r2SCAN0 run on Al2 Be1 O4 in #62, on the r2SCAN structure finished: calculated minimum direct band gap = 9.67 eV [measured: band gap = 9.0 eV (single crystal, 300 K, estimate from VUV reflection and luminescence excitation spectra)]
optB88-vdW run on N2 O1 Si2 in #36 finished: calculated minimum direct band gap = 4.99 eV